With r2SCAN meta-GGA, we obtain for Ti2NbAl3 (P-3m1) a phonon contribution to the basal-plane electrical resistivity at 300 K of 47.41 uOhm cm, a phonon-limited resistivity along the c axis at 300 K of 31.30 uOhm cm, an electron-phonon coupling constant λ of 0.412 and an average distance an electron travels between collisions at 300 K of 4.305 nm.
Calculations on MnFeAl (P4/nmm) with DFT (PBEsol) yield a lowest optical phonon frequency at Γ (imaginary shown as negative) of 147.2 cm⁻¹.
Calculations on Hf<sub>2</sub>Se<sub>4</sub>IBr<sub>3</sub> (P1) with HSE06+D3(BJ) yield a calculated band gap of 1.91 eV.
With HSEsol, we obtain for α-PbO2-type germanium dioxide (+0.75% biaxial strain in the (001) plane) a calculated band gap of 3.80 eV. In the lab, unstrained GeO2 (rutile, P42/mnm) shows a band gap of 4.68 eV.
With HISS+SOC, we obtain for In3AlP4 (I-42m) (-2.4% biaxial strain in the (100) plane) a calculated band gap of 2.43 eV. In the lab, In3AlP4 (alloy, P63mc) shows a band gap of 2.05 eV (nanostructure, 300 K, cathodoluminescence).
Calculations on Hf2TiS5Se (Cm) (+1.5% uniaxial strain along [100]) with r2SCAN+D3(BJ) yield a lowest optical phonon frequency at Γ (imaginary shown as negative) of 20.48 cm⁻¹.
With HSE06 hybrid DFT, we obtain for Sn<sub>3</sub>Si<sub>7</sub> (I-4m2) (at 0.5 GPa) a cell volume per atom of 23.8 Å³ per atom.
With HSE06 hybrid DFT, we obtain for Cd2MnS3 (P63mc) (+2% biaxial strain in the (11-20) plane) (remark: not the ground state) a calculated band gap of 1.81 eV.
With DFT-LDA, we obtain for Sc2Zr2CoNiZn2 (I4mm) (at 4 GPa) (remark: doubtful: the average over energy may be far from the value at the Fermi level itself, and can even change the other way) a N(E) within ~0.2 eV of E<sub>F</sub> of 0.837 states/eV per atom.
With DFT (PBEsol), we obtain for BaTaRuAs<sub>2</sub> (I-4m2) a basal-plane ρλ of 14.12 10⁻¹⁶ Ω m², a (ρλ)_c of 70.08 10⁻¹⁶ Ω m², a Hill-averaged Poisson ratio of 0.371, a longitudinal sound speed in the polycrystalline material of 3.736 km s⁻¹, a speed of sound (shear waves, polycrystal) of 1.693 km s⁻¹ and a Debye temperature from elastic constants of 204.0 K.
With DFT (PBEsol), we obtain for V<sub>2</sub>CN (Amm2) a lowest optical phonon frequency at Γ (imaginary shown as negative) of 174.0 cm⁻¹, an electron-phonon coupling constant λ of 0.517 and an average distance an electron travels between collisions at 300 K of 3.846 nm.
Calculations on Li<sub>2</sub>Al<sub>2</sub>S<sub>3</sub>Se (C2) with r2SCAN meta-GGA yield an ε(0) of 6.6.
Calculations on SiGeO<sub>4</sub> (I4<sub>1</sub>/a) with r2SCAN+D3(BJ) yield a lowest optical phonon frequency at Γ (imaginary shown as negative) of 87.35 cm⁻¹.
Calculations on CdMgSn (P4/nmm) with DFT-LDA yield a N(E) within ~0.4 eV of E<sub>F</sub> of 0.365 states/eV per atom.
With rev-vdW-DF2, we obtain for Ga<sub>3</sub>BP<sub>3</sub>Sb (Amm2) a calculated E<sub>g</sub>^dir of 0.775 eV.
With PET-MAD-S 1.6 (machine-learned potential), we obtain for BaLa<sub>2</sub>Cu (P4mm) a B<sub>0</sub> of 25 GPa.
With EAM (force field), we obtain for TiAgAl<sub>2</sub> (Fm-3m) a lowest optical phonon frequency at Γ (imaginary shown as negative) of 129.8 cm⁻¹.
With HSE06 hybrid DFT, we obtain for Ge<sub>5</sub>C (P-6m2) (on the lattice of Si5C) a N(E) within ~0.4 eV of E<sub>F</sub> of 0.105 states/eV per atom.
Calculations on silica (SiO<sub>2</sub>) (P6<sub>3</sub>22) (+0.8% uniaxial strain along [0001]) with r2SCAN meta-GGA yield a cell volume per atom of 15.7 Å³ per atom. When unstrained SiO2 (P3221) is measured, the volume is 13.03 Å³/atom (diffraction).
With DFT (PBEsol), we obtain for WTaAl<sub>2</sub> (Cmmm) a ΔH<sub>f</sub> of -0.06 eV atom⁻¹.
Calculations on Ag3Pd (Pm-3m) (on the lattice of Ag3Cu) with HSE06 hybrid DFT yield a calculated band gap of 0.00 eV.
With r2SCAN meta-GGA, we obtain for Mg<sub>2</sub>Ni<sub>4</sub>AsP<sub>3</sub> (Amm2) (+1.8% shear strain between [100] and [001]) (remark: without LO-TO splitting) a highest optical phonon frequency at Γ of 481 cm⁻¹.
With r2SCAN meta-GGA, we obtain for Ga<sub>3</sub>AlAs<sub>3</sub>Sb (R3m) (+3.6% shear strain between [0001] and [1-100]) a strain energy per atom of 3.782 meV atom⁻¹ and a shear stress σ<sub>s</sub> of 1.399 GPa.
With DFT (PBEsol), we obtain for Sc<sub>3</sub>PtO (Pm-3m) a Drude plasma energy ħω_p averaged over directions of 3.982 eV, a product of resistivity and electron mean free path, averaged over directions of 9.480 10⁻¹⁶ Ω m², a Hill-averaged Poisson ratio of 0.335, a longitudinal sound speed in the polycrystalline material of 5.345 km s⁻¹, a speed of sound (shear waves, polycrystal) of 2.665 km s⁻¹ and a Debye temperature from elastic constants of 355.9 K.
Calculations on K<sub>2</sub>MoF<sub>5</sub> (P4/mmm) with r2SCAN meta-GGA (remark: not the ground state; doubtful: two programs disagree under PBEsol) yield a cell volume per atom of 18.8 Å³ per atom.
With DFT (PBEsol), we obtain for YBiCu2O4 (P-6m2) (2 + 2 superlattice) a conduction-band effective mass of 0.56 m_0.
With r2SCAN+D3(BJ), we obtain for Cs3TaO2S2 (Imm2) a calculated E<sub>g</sub>^dir of 3.685 eV.
Calculations on BeZnTe<sub>2</sub> (P-4m2) (+0.8% uniaxial strain along [110]) with DFT (PBEsol) (remark: without LO-TO splitting) yield a highest optical phonon frequency at Γ of 468 cm⁻¹.
With PBEsol0, we obtain for ZnGeS2 (R3m) (on the lattice of ZnGeSe2) a calculated E<sub>g</sub>^dir of 2.717 eV.
With r2SCAN meta-GGA, we obtain for h-magnesium oxide a cell volume per atom of 10.9 Å³ per atom. In experiments on MgO (Fm-3m), the volume is 9.28 Å³/atom (77 K, diffraction).
With r2SCAN meta-GGA, we obtain for CaSn<sub>2</sub>Sb (P4/mmm) a ΔH<sub>f</sub> of -0.39 eV atom⁻¹.
With r2SCAN meta-GGA, we obtain for CoSnCl<sub>5</sub>F (P1) (at 0.5 GPa) a largest atomic spin magnetic moment of 2.607 μB.